HISS+SOC run on Hf3CO2 [Immm], +2% equibiaxial strain in (001), other strain components zero finished: computed band gap = 0.00 eV
HSE06 run on NiRuCa2Ge2 [P-4m2] finished: computed band gap = 0.00 eV
HSE06 run on LaZnAl [Imma] finished: computed band gap = 0.00 eV
rSCAN run on open-framework Si (Si24) [Cmcm], +1.6% uniaxial strain along [010] finished: computed band gap = 0.68 eV; vs measured: unstrained Si (Cmcm): band gap = 1.29 eV (powder, optical absorption edge)